Pb₂FeTaO₆ (space group Pmm2) was studied in PET-OMat-S (machine-learned potential) (remark: not the ground state; without LO-TO splitting), where its top zone-centre optical mode equals 692 cm^-1. rhombohedral Sb (space group R3̄m) (+2.4% (0001) biaxial strain, out-of-plane dimension fixed) was studied in PET-OMat-S (machine-learned potential) (remark: without LO-TO splitting), where its top zone-centre optical mode equals 119 cm^-1. When unstrained Sb (rhombohedral beta-phase (grey arsenic type), R-3m) is measured, the highest zone-centre phonon is 149.2 cm⁻¹ (Raman spectroscopy). MnFe₂Ni₉ (space group P4/mmm) was studied in MACE-MPA-0 (machine-learned potential) (remark: without LO-TO splitting), where its top zone-centre optical mode equals 268 cm^-1. Within PET-OMat-S (machine-learned potential), Hf₃CoNi₂P₃ (space group Amm2) (remark: without LO-TO splitting) is found to have a top zone-centre optical mode of 377 cm^-1. Within GGA-PBE, a two-dimensional crystal of ordered Hf₀.₅Zr₀.₅Se₂ (remark: without LO-TO splitting) is found to have a top zone-centre optical mode of 245 cm^-1. Within GGA-PBEsol, ordered Sn₀.₅Ge₀.₂₅Si₀.₂₅O₂ (space group Cmm2) (remark: without LO-TO splitting) is found to have a top zone-centre optical mode of 811 cm^-1. Sc₈InGaAl₂N₁₂ (space group P1̄) (ε_biax = -1.5% in the (001) plane) was studied in r²SCAN (remark: without LO-TO splitting), where its top zone-centre optical mode equals 741 cm^-1. Within PET-OMat-S (machine-learned potential), NbWAl6 (space group P4/mmm) (at 8 GPa) (remark: without LO-TO splitting) is found to have a top zone-centre optical mode of 401 cm^-1.